DFT results

## Pd2Ta in Immm, #71
DFT (LDA) results
volume per atom: 14.9 Å³ per atom
observed: volume = 15.36 Å³/atom (diffraction)

## RhPtZnSn in Pmmm
r²SCAN+D3(BJ)-ATM results
volume per atom: 15.4 Å³ per atom

## ThCs2Br5I in I4mm, #107, under uniaxial strain of +0.8% in the [100] direction
DFT-HSE06 results
volume per atom: 44.2 Å³ per atom

## AuBaSi2Ge in I4mm, #107
DFT-PBEsol results
volume per atom: 20.8 Å³ per atom

## NiPtNb2 in P4/mmm, #123
r²SCAN-L results
volume per atom: 15.4 Å³ per atom

## Al2Ti in Cmmm, #65, (100)-plane biaxial strain: -3%
PET-MAD-S 1.6 (machine-learned potential) results
volume per atom: 15.0 Å³ per atom
observed: unstrained Al2Ti (Cmmm): volume = 16.09 Å³/atom (diffraction)

## GaAl3As3Sb in P3m1, +2.4% biaxial strain in the (0001) plane
PET-MAD-S 1.6 (machine-learned potential) results
volume per atom: 25.5 Å³ per atom

## CuCaTeF in P4/nmm, #129, (001)-plane biaxial strain: +0.75%
DFT-HSE06 results
volume per atom: 19.3 Å³ per atom

## FeCr3Mo2 in R-3m, #166, under uniaxial strain of +1.5% in the [11-20] direction
DFT-HSE06 results
volume per atom: 12.4 Å³ per atom

## WTi2S5Te in P3m1
r²SCAN+D3(BJ) results
volume per atom: 19.6 Å³ per atom

## Hf2Y2O7 in C2/m, #12
DFT-HSE06 results
volume per atom: 16.1 Å³ per atom

## CaAg2SiSe4 in I222
MACE-MPA-0 (machine-learned potential) results
remark: doubtful: it relaxed to a cell whose proportions differ from the given one's by over 8%
volume per atom: 24.5 Å³ per atom

## Sc2Ba3O7 in I4/mmm, #139
optB86b-vdW results
volume per atom: 15.6 Å³ per atom

## SnSr2Te3 in C2/m, #12
DFT-PBEsol results
volume per atom: 34.7 Å³ per atom

## CrV7 in I4/mmm, #139
PET-OMat-S (machine-learned potential) results
volume per atom: 13.2 Å³ per atom

## Mg2Cd4TeSSe4 in C2/m, -0.75% biaxial strain in the (001) plane
DFT-r2SCAN results
volume per atom: 22.5 Å³ per atom

## Na2KSb in Fm-3m, #225, (001)-plane biaxial strain: +0.8%
PET-MAD-S 1.6 (machine-learned potential) results
volume per atom: 28.7 Å³ per atom

## NiPd5 in P4/mmm, #123
SevenNet-0 (machine-learned potential) results
volume per atom: 14.7 Å³ per atom

## AlZnNiZr in P-6m2, #187
r²SCAN+rVV10 results
volume per atom: 15.3 Å³ per atom

## AlIn5N6 in P31m, #157
DFT-PBEsol results
volume per atom: 14.5 Å³ per atom

## orthorhombic CuGeO3, (001)-plane biaxial strain: -0.5%
MACE-MPA-0+D3(BJ) (machine-learned potential) results
remark: not the ground state
volume per atom: 12.0 Å³ per atom
observed: unstrained CuGeO3 (Pmma): volume = 11.95 Å³/atom (diffraction)

## Ta2SrBa3O9 in P-3m1, #164
MACE-MPA-0 (machine-learned potential) results
volume per atom: 16.1 Å³ per atom
observed: Ta2SrBa3O9 (P63/mmc): volume = 16.34 Å³/atom (diffraction)

## half-Heusler PtTiGe in F-43m, #216, under uniaxial strain of -1% in the [001] direction
PET-OMat-S (machine-learned potential) results
volume per atom: 17.9 Å³ per atom

## VW2NbC4 in Cmm2, #35
DFT-HSE06 results
volume per atom: 10.3 Å³ per atom